Calculated properties

molybdite (MoO3) by DFT-PBEsol → calculated band gap 1.6 eV [observed: band gap 3.2 eV (orthorhombic alpha-MoO3)]
SiC (R-3m) by hybrid DFT (HSE06) → calculated band gap 1.2 eV [observed: SiC (6H, P63mc): band gap 3.02 eV (indirect)]
Sb4SeSTe4 (Pm), sheet, 1 layer by hybrid DFT (HSE06) → calculated band gap 1.2 eV
magnesium zinc oxide (MgZnO2) (R-3m, No. 166) by HSE06@PBE → calculated band gap 4.2 eV [observed: Mg0.5Zn0.5O (alloy): band gap 4.5 eV (film, metastable solid solution)]